Calculated properties

## TbY2AuZn2 [P-3m1]
DFT-r2SCAN results
magnetic moment per atom: 1.0 μ_B/atom

## TaFeRh2 [P4/mmm], on the lattice of TaRuRh2
DFT-HSE06 results
magnetic moment per atom: 0.7 μ_B/atom

## Co1 Mn1 Ni10 [C2/m]
DFT-PBEsol results
magnetic moment per atom: 0.9 μ_B/atom

## quaternary Heusler MnCoNiSn [F4̄3m], +1% biaxial strain in (001), no Poisson relaxation
DFT-PBEsol results
magnetic moment per atom: 1.2 μ_B/atom
observed: unstrained MnCoNiSn (F-43m): saturation moment per atom 1.2 μB (5 K, magnetisation isotherm to 50 kOe)

## Li1 Ni7 [Fm3̄m], constrained to the PtNi₇ lattice
DFT-r2SCAN results
magnetic moment per atom: 0.6 μ_B/atom

## Mn2CoZn [P4mm], at 10 GPa
DFT-r2SCAN results
magnetic moment per atom: 1.8 μ_B/atom

## Cl6 Li2 Ru1 [R3̄]
DFT-PBEsol results
magnetic moment per atom: 0.2 μ_B/atom

## corundum V₂O₃ [R3̄c]
vdW-DF-cx results
magnetic moment per atom: 0.4 μ_B/atom

## L12 Ni₃Fe [Pm3̄m]
DFT-r2SCAN results
magnetic moment per atom: 1.3 μ_B/atom
observed: saturation moment per atom 1.183 μB (magnetic induction)

## Pd2 Pt1 V1 [P4/mmm], -2.4% biaxial strain in (100), no Poisson relaxation
r2SCAN+SOC results
magnetic moment per atom: 0.3 μ_B/atom

## Fe2 Ge2 Y1 [I4/mmm]
DFT (LDA) results
magnetic moment per atom: 0.0 μ_B/atom

## ε-Co₃N, (112̄0)-plane biaxial strain: -1.5%
AM05 results
magnetic moment per atom: 0.6 μ_B/atom

## Cl3 F1 Rb2 V1 [Immm], +2.4% uniaxial deformation along [001]
PBE0-1/3 results
remark: not the ground state
magnetic moment per atom: 0.4 μ_B/atom

## Ba1 Cu1 O2 [Cmcm]
r2SCAN+D3(BJ) results
magnetic moment per atom: 0.2 μ_B/atom

## As2 Co1 La1 Ni1 [I4̄m2], -3% uniaxial deformation along [001]
DFT-r2SCAN results
remark: doubtful: it relaxed to a cell whose proportions differ from the given one's by over 8%
magnetic moment per atom: 0.4 μ_B/atom

## Ba1 Ir1 Ni1 O6 Sr1 [F4̄3m]
DFT-PBEsol results
magnetic moment per atom: 0.5 μ_B/atom

## α′-CoFe
r2SCAN+SOC results
magnetic moment per atom: 2.4 μ_B/atom
observed: saturation moment per atom 2.35 μB (CuZn type, 0 K, ordered state)

## Co4 In1 Mn1 Tl2 [Pmmm]
AM05 results
magnetic moment per atom: 0.7 μ_B/atom

## Cr1 Ge1 [P2₁3]
rev-vdW-DF2 results
magnetic moment per atom: 0.5 μ_B/atom

## Cu7 V1 [Fm3̄m]
DFT-r2SCAN results
magnetic moment per atom: 0.4 μ_B/atom

## γ′-TiCo₃
LAK results
remark: doubtful
magnetic moment per atom: 0.7 μ_B/atom

## Hf2 N6 V1 Zr3 [P6̄2m]
DFT (LDA) results
magnetic moment per atom: 0.0 μ_B/atom

## Cu2 Ni1 O4 Pb1 [P2/m]
DFT-r2SCAN results
remark: not the ground state
magnetic moment per atom: 0.2 μ_B/atom

## tetragonal perovskite SrRuO₃ [I4/mcm]
r2SCAN+SOC results
magnetic moment per atom: 0.4 μ_B/atom
observed: SrRuO3 (orthorhombic perovskite, Pnma): saturation moment per atom 0.28 μB

## B4 Co4 Fe2 Ni1 Pt1 [Amm2]
DFT-PBEsol results
magnetic moment per atom: 0.7 μ_B/atom

## Ge1 Ni1 Ru1 [P4/nmm]
DFT-PBEsol results
magnetic moment per atom: 0.2 μ_B/atom

## cubic Mn₂FeGa
rev-vdW-DF2+SOC results
remark: doubtful
magnetic moment per atom: 0.3 μ_B/atom
observed: Mn2FeGa (tetragonal Heusler (D0_22-type), I4/mmm): saturation moment per atom 0.1775 μB (5 K, magnetometry)

## F6 Ni1 Rh1 [R3̄]
DFT-HSE06 results
magnetic moment per atom: 0.4 μ_B/atom

## Cd1 Fe2 Y3 [P4/mmm]
DFT-HSE06 results
magnetic moment per atom: 0.9 μ_B/atom

## Rb2CrF5 [P4/mmm], +4.5% biaxial strain in the (001) plane
DFT-HSE06 results
magnetic moment per atom: 0.0 μ_B/atom

## Ti2PdAl3 [R-3m], on the lattice of Zr2PdAl3
PBEsol+SOC results
magnetic moment per atom: 0.3 μ_B/atom

## Cu1 Mn1 N1 Ni2 [P4/mmm]
DFT-PBEsol results
remark: not the ground state
magnetic moment per atom: 0.7 μ_B/atom